1. As2Sb2Se3Te3 (Cm), sheet, 2 layers: PBE+D3(BJ) (remark: doubtful) ionization potential (IP) 4.45 eV
2. Si₃C (#156), neutral missing silicon atom (VSi) (site 1 of 9), C-rich case, periodic cell with 36 atoms: DFT-LDA (remark: doubtful: it includes the strain energy of another functional's geometry) formation energy 0.20 eV
3. Ga₄AlAs₅ (#8): DFT (PBEsol) m_h* (harmonic average over directions) 0.125 m_e
4. Ca₃Cu₂O₄Cl₂ (#139), (101) surface plane, slab thickness = 11.4 Å: DFT-LDA E_vac − E_F 5.33 eV
5. rhombohedral germanium monotelluride, (11-20) surface plane, slab thickness = 8.3 Å: DFT (PBEsol) E_surf 0.32 J m⁻²
6. face-centered cubic cobalt, (111) surface plane, slab thickness = 18.3 Å: DFT (PBE) magnetic moment per atom 1.65 Bohr magnetons per atom
7. S (Pm-3m): rev-vdW-DF2 volume per atom 17.3 Å^3/atom; vs expt.: S (Fddd): volume 25.78 Å³/atom (diffraction)
8. Na₂LiCu₃Cl₆ (#157): PET-OMat-S+D3(BJ) (machine-learned potential) volume per atom 21.5 Å^3/atom
9. Cu₃Ge (copper germanide) (#187), substitutional iron on the copper site (FeCu) (next to 12 Cu), Fe doping level: 16.7%: DFT (PBEsol) lattice parameter along the a axis 2.680 Å, length of lattice vector c 8.277 Å, mean dopant–neighbour distance over the 12 closest atoms 2.615 Å, change in cell volume per atom 0.107 %
10. Bi₃SbTe₆ (#8), substitutional phosphorus on the tellurium site (PTe) (site 3 of 6), 1 of 18 replaced: PBE+D3(BJ) ΔE_sub 1.20 eV
11. LiAgF₂ (#122), (110) surface plane, slab thickness = 3.7 Å: DFT (PBE) E_surf 0.18 J m⁻²
12. CeFeCoP2 (I-4m2): DFT (PBE) E_f -1.01 eV per atom